First-principles data

crystal & symmetry & case & method & volume [Å³ per atom] & measured \\
\hline
aluminum arsenide & - & - & CHGNet 0.3.0 (machine-learned potential) & 23.6 & volume 22.67 Å³/atom (diffraction) \\
Zn$_{3}$Mg$_{2}$O$_{5}$ & I$\bar{4}$m2, No. 119 & pressure: 3 GPa & rigid-ion Morse (force field) & 11.6 & - \\
Ga$_{2}$Tl$_{2}$Se$_{3}$Te & P3m1, No. 156 & - & SevenNet-0+D3(BJ) (machine-learned potential) & 29.0 & - \\
TaYLa$_{2}$O$_{7}$ & Cmmm, No. 65 & pressure: 5 GPa & DFT-PBEsol & 13.9 & - \\
Cs$_{2}$TeBrF$_{6}$ & Fm$\bar{3}$m, No. 225 & - & DFT-PBEsol & 24.6 & - \\
Al$_{3}$InP$_{3}$As & Pmm2, No. 25 & - & DFT-PBE & 22.8 & - \\
SiSn & P63/mmc & - & optB88-vdW & 24.1 & - \\
lutetium monosilicide & Cmcm, No. 63 & - & DFT-PBEsol & 19.4 & - \\
ZnHgS$_{2}$ & P6$_{3}$mc, No. 186 & - & PET-OMat-S (machine-learned potential) & 23.4 & - \\
TiVGe4 & F222 & - & DFT-PBEsol & 14.9 & - \\
Li$_{2}$Ca & I4/mmm, No. 139 & - & DFT (LDA) & 25.5 & Li2Ca (Fd-3m): volume 28.94 Å³/atom (diffraction) \\
Al$_{4}$GaP$_{4}$As & R3m, No. 160 & pressure: 6 GPa & DFT-r2SCAN & 19.7 & - \\
NaLi$_{5}$Cl$_{6}$ & C2/m, No. 12 & - & DFT (LDA) & 16.2 & - \\
2H-tin disulfide & - & -0.5% equibiaxial strain in (0001) & MACE-MPA-0+D3(BJ) (machine-learned potential) & 22.0 & - \\
AlCo$_{2}$LiO$_{4}$ & C2/m, No. 12 & - & MACE-MPA-0 (machine-learned potential) & 9.0 & - \\
chromium(II,III) fluoride & C2/c, No. 15 & AFM stacking of FM (110) layers & vdW-DF2 & 13.2 & Cr2F5 (C2/c): volume 12.85 Å³/atom (diffraction) \\
wurtzite gallium phosphide & P6$_{3}$mc, No. 186 & - & PET-OMat-S+D3(BJ) (machine-learned potential) & 20.2 & GaP (F-43m): volume 20.24 Å³/atom (diffraction) \\
Zn3GeO4 & R3m & +1% biaxial strain in the (0001) plane & vdW-DF2 & 13.8 & - \\
CuNi$_{2}$Co$_{2}$ & R$\bar{3}$m, No. 166 & -3% equibiaxial strain in (0001) & EAM (force field) & 10.7 & - \\
Al$_{2}$Se$_{2}$ClBr & Pmm2, No. 25 & -1.2% equibiaxial strain in (001) & PBE+D3(BJ) & 22.2 & - \\
MgHgZn2S4 & P3m1 & - & DFT-PBE & 22.5 & - \\
Ni$_{6}$PdMn & P4/mmm, No. 123 & - & MACE-MPA-0 (machine-learned potential) & 11.8 & - \\
MoZr$_{2}$HfO$_{8}$ & P$\bar{4}$m2, No. 115 & - & DFT-PBE & 11.0 & - \\
cadmium indium sulfide & Fd$\bar{3}$m, No. 227 & - & DFT (LDA) & 22.0 & volume 22.48 Å³/atom (diffraction) \\
ilmenite NiTiO3 & R-3 & - & DFT-PBE & 10.2 & volume 10.08 Å³/atom (diffraction) \\
Ni3Pd & P63/mmc & - & MEAM (force field) & 12.1 & - \\
L12 LaPd3 & Pm-3m & -2% biaxial strain in the (001) plane & DFT-PBEsol & 17.5 & unstrained LaPd3 (Pm-3m): volume 18.89 Å³/atom (diffraction) \\
Na6MnV2F18 & P1 & - & PBE+U & 14.0 & - \\
Ge$_{2}$HfN$_{4}$ & Cc, No. 9 & +0.5% equibiaxial strain in (100) & SevenNet-0 (machine-learned potential) & 12.2 & - \\
Ga$_{2}$GeSiO$_{7}$ & Cm, No. 8 & - & DFT-PBE & 11.5 & - \\
cubic ordered Rb$_{0.5}$K$_{0.5}$Au & Fm$\bar{3}$m & - & optB88-vdW & 30.6 & - \\
Nb$_{3}$CS$_{2}$ & P$\bar{3}$m1, No. 164 & pressure: 3 GPa & DFT-PBEsol & 13.8 & - \\